compound  symmetry  system  lab value  functional  theoretical band gap [eV]
orthorhombic ordered Ga₀.₆Al₀.₄P₀.₆Sb₀.₄  Imm2  -3% biaxial strain in the (001) plane  -  mBEEF  0.3
tetragonal CoPt₄Cd  P4/mmm  -  -  AM05  0.0
rhombohedral GaS  R-3m  -0.5% uniaxial strain along [0001]  GaS (3-layer polytype, R-3m): band gap = 2.55 eV (film, room-temperature photoluminescence)  rev-vdW-DF2  1.3
trigonal Ti₃SSe₅  P3m1  at 2 GPa  -  DFT (LDA)  0.0
orthorhombic LaNi₂Si  Pmmn  -  -  DFT-HSE06  0.0
Ca2HgP2  I4/mmm  -  -  DFT-PBEsol  0.0
tetragonal ordered In₀.₅Al₀.₅Sb  P-4m2  -  -  DFT-HSE06  1.2
tetragonal Ga₂AlBN₄  P-42m  +1.5% biaxial strain in the (001) plane  -  DFT-HSE06  4.2
α-WP₂  -  -3% uniaxial strain along [100]  unstrained WP2 (Cmc21): band gap = 0 eV (a metal, no gap)  HSEsol  0.0
CaCuF6  R-3  -1.6% biaxial strain in the (0001) plane  -  DFT-PBEsol  0.0
TiGaSi  Cmcm  at 9 GPa  -  HISS  0.0
rhombohedral ordered GaP₀.₂₅Sb₀.₇₅  R3m  -  -  optB86b-vdW  0.0
TiV3C2  P3m1  -  -  WC  0.0
hexagonal SrCo₃Al₂  P6/mmm  -  -  DFT-HSE06  0.0
hexagonal Pt₂Cu₃Al₃  P-62m  on the lattice of Ni2Cu3Al3  -  DFT-r2SCAN  0.0
tetragonal MgGeP₂  I-42d  -  MgGeP2 (sphalerite, F-43m): band gap = 2.0 eV  DFT (LDA)  1.4
tetragonal KGaGeS₄  I-4  on the lattice of KGaSnS4  -  vdW-DF2  1.9
monoclinic HgMg₂S₃  Cm  -  -  DFT-r2SCAN  1.5
orthorhombic ordered In₀.₂Al₀.₈P  Imm2  -  -  r²SCANh  2.2
tetragonal ScTiZr₆Cu₄  I4mm  -1.2% biaxial strain in the (001) plane  -  DFT-HSE06  0.0
trigonal MgCdZnO₃  P-3m1  -  -  DFT (LDA)  1.1
cubic PtCu₂  Fm-3m  on the lattice of PtAl2  -  DFT-r2SCAN  0.0
tetragonal KGaSnS₄  I-4  +0.75% biaxial strain in the (001) plane  unstrained KGaSnS4 (cubic, Pa-3): band gap = 2.1 eV  DFT-HSE06  3.5
Ba2TiPbO6  Fm-3m  -  -  HISS  3.7
orthorhombic ordered Sc₀.₅In₀.₅N  Pmn2₁  -  -  HSEsol  2.5
monoclinic CsK₂Ag₃C₆  C2/m  -  -  DFT-HSE06  3.6
hexagonal Ca₂NI  P6₃/mmc  at 0.5 GPa  -  DFT-PBEsol  2.2
tetragonal Cs₂SrF₄  I4/mmm  +1% biaxial strain in the (001) plane  -  DFT-HSE06  7.5
K4STe  R-3m  on the lattice of Rb4STe  -  DFT-HSE06  2.5
Bi3AsO4F4  P1  -  -  DD-RSH-CAM  5.7
monoclinic ordered Ge₀.₂₅Si₀.₇₅  P2/m  -  -  r²SCAN+rVV10  0.4
monoclinic VOCl  C2/m  -  VOCl (Pmmn): band gap = 2.0 eV (bulk)  r²SCAN+D3(BJ)  0.2